First-principles data

tetragonal BaO3Ti (space group P4mm, No. 99) / DFT-PBE / V/N 13 A^3/atom; vs expt.: volume = 12.85 Å³/atom (diffraction)